First-principles data

rVV10 run on SnI₂ (stannous iodide) (C2/m, no. 12), 2D form, 1L nanosheet finished: calculated E_gap = 2.03 eV [measured: bulk SnI2 (C2/m): band gap 2.4 eV]
r²SCAN+rVV10 run on Pb₃SSeTe (100) surface (C2/m, no. 12), thickness t = 13.0 Å finished: calculated E_gap = 0.90 eV
HISS+SOC run on ZrNiCuSi₂ (100) surface (I4̄m2, no. 119), thickness t = 5.6 Å finished: calculated E_gap = 0.00 eV
HSE06 run on ordered Zr₀.₆Ti₀.₄N (110) surface (I4/mmm, no. 139), thickness t = 8.9 Å finished: calculated E_gap = 0.00 eV
HISS run on Rh4InSn6 (I-42m), (001) surface, 4.8 Å film finished: calculated E_gap = 0.00 eV
HSE06 run on TaRu3 (P63/mmc) finished: calculated E_gap = 0.00 eV
HSE06 run on TiNbAl₃Pt₃ (Pmm2, no. 25) finished: calculated E_gap = 0.00 eV
HSE12 run on CoCuSnBi (P3m1) finished: calculated E_gap = 0.00 eV
HSE06 run on Ca₃ZrPd₄ (110) surface (P4/mmm, no. 123), thickness t = 7.2 Å finished: calculated E_gap = 0.00 eV
HSE06 run on NiCu₃Al₃ (112̄0) surface (R3m, no. 160), thickness t = 6.7 Å finished: calculated E_gap = 0.00 eV
HSE06 run on Zr₄RhGe (100) surface (I422, no. 97), thickness t = 6.5 Å finished: calculated E_gap = 0.00 eV
MS-PBEl run on Sc3Ru2Ir (P-3m1), (10-10) surface, 3.9 Å film finished: calculated E_gap = 0.00 eV
WC run on MgZn₅SSe₅ (Pm, no. 6) finished: calculated E_gap = 1.30 eV
PBEsol run on AgAuCu₄I₄Br₄ (Imm2, no. 44) finished: calculated E_gap = 0.00 eV
r²SCAN+D3(BJ) run on Ag₂HgGeS₃Te (010) surface (Cm, no. 8), thickness t = 8.0 Å finished: calculated E_gap = 1.81 eV
HSE06 run on SrNi₄Ga₂ (101) surface (I4/mcm, no. 140), thickness t = 10.5 Å finished: calculated E_gap = 0.00 eV
r2SCAN run on Fe5WSi4, (110) film, about 8 Å thick (on the ordered crystal's own axes), with Os for the outermost Fe finished: calculated E_gap = 0.00 eV
r²SCAN+rVV10 run on BaLaZr₂N₅ (P4/mmm, no. 123) finished: calculated E_gap = 0.00 eV
PBEsol run on La₄CoTe₂ (100) surface (I4/mmm, no. 139), thickness t = 12.1 Å finished: calculated E_gap = 0.00 eV
HSEsol run on In3Ga2PSb4 (R3m), (11-20) surface, 6.6 Å film finished: calculated E_gap = 0.72 eV
PBEsol run on LiYS2 (I41/amd), (110) surface, 9.5 Å film finished: calculated E_gap = 1.60 eV
HSE06@PBE run on ordered CsAg₂Br₀.₅Cl₂.₅ (Amm2, no. 38) finished: calculated E_gap = 3.58 eV
PBEsol run on cubic zinc dioxide (001) surface, thickness t = 9.8 Å finished: calculated E_gap = 1.86 eV [measured: ZnO2 (Pa-3): band gap 4.6 eV (nanostructure, optical absorption)]
HSE06 run on MgSn₄Se₅ (C2/m, no. 12) finished: calculated E_gap = 0.30 eV
HSE06 run on Co₂Ni₂Cu (101̄0) surface (P3̄m1, no. 164), thickness t = 4.3 Å finished: calculated E_gap = 0.00 eV
PBEsol run on Ta₄V₄FeCo₃ (P422, no. 89) finished: calculated E_gap = 0.00 eV
HSE06 run on SrCuNiF₆ (100) surface (C2, no. 5), thickness t = 5.4 Å (remark: doubtful: two programs disagree under PBEsol) finished: calculated E_gap = 4.50 eV
LDA run on Ti₃V₂C₅, thin (010)-oriented layer, around 8 angstroms thick, outermost titanium swapped out for tantalum finished: calculated E_gap = 0.00 eV
r²SCAN+SOC run on Zr₄PtAg (101) surface (P4/mmm, no. 123), thickness t = 9.5 Å finished: calculated E_gap = 0.00 eV
MS-PBEl run on BaMg₂AgSi (Fmm2, no. 42) finished: calculated E_gap = 0.00 eV
HSE06 run on CaBe₂P₂ (P3̄m1, no. 164) finished: calculated E_gap = 1.39 eV
HISS run on Ni₃AuSn₂Bi (P1, no. 1) finished: calculated E_gap = 0.00 eV